{"compound": "Cs2BeGeSe4", "space_group": "Fddd", "method": "r2SCAN+rVV10", "heat of formation [eV atom⁻¹]": -1.03}
{"compound": "NbBe5", "space_group": "P6/mmm", "method": "DFT (PBE)", "heat of formation [eV atom⁻¹]": -0.20}
{"compound": "Cs3Rh6Pb2Bi4", "space_group": "I4/mmm", "method": "r2SCAN meta-GGA", "heat of formation [eV atom⁻¹]": -0.27}
{"compound": "Ba5Sn3", "space_group": "I4/mcm", "method": "r2SCAN meta-GGA", "heat of formation [eV atom⁻¹]": -0.77}
{"compound": "LiPt2In4", "space_group": "P4/mmm", "method": "r2SCAN meta-GGA", "heat of formation [eV atom⁻¹]": -0.61}
{"compound": "PtPb3Bi", "space_group": "P4_2/mnm", "method": "r2SCAN+rVV10", "heat of formation [eV atom⁻¹]": -0.16}
{"compound": "SrPdPtAs2", "space_group": "I-4m2", "method": "r2SCAN+rVV10", "heat of formation [eV atom⁻¹]": -0.80}
{"compound": "KPdGe", "space_group": "P4/nmm", "method": "r2SCAN meta-GGA", "heat of formation [eV atom⁻¹]": -0.38}
{"compound": "Fe3Si", "space_group": "P6_3/mmc", "method": "r2SCAN meta-GGA", "heat of formation [eV atom⁻¹]": -0.16, "experiment": "Fe3Si (Fm-3m): formation enthalpy -103.2 kJ/mol (298 K, calorimetry by Sommer)"}
{"compound": "BiSnTe", "space_group": "P-3m1", "method": "r2SCAN meta-GGA", "heat of formation [eV atom⁻¹]": -0.09}
{"compound": "Cs2Bi2Re2O11", "space_group": "P3", "method": "r2SCAN meta-GGA", "heat of formation [eV atom⁻¹]": -1.75}
{"compound": "NbRuP", "space_group": "Pnma", "method": "r2SCAN meta-GGA", "heat of formation [eV atom⁻¹]": -0.93}
{"compound": "YCu2Sn2", "space_group": "P4/nmm", "method": "r2SCAN meta-GGA", "heat of formation [eV atom⁻¹]": -0.37}
{"compound": "RbInW2O8", "space_group": "P-3m1", "method": "HSE06 hybrid DFT", "heat of formation [eV atom⁻¹]": -2.09}
{"compound": "CoSeCl", "space_group": "Pmmn", "method": "r2SCAN+rVV10", "heat of formation [eV atom⁻¹]": -0.59}
{"compound": "AgSb2Se3I", "space_group": "P2_1/m", "method": "r2SCAN meta-GGA", "heat of formation [eV atom⁻¹]": -0.27}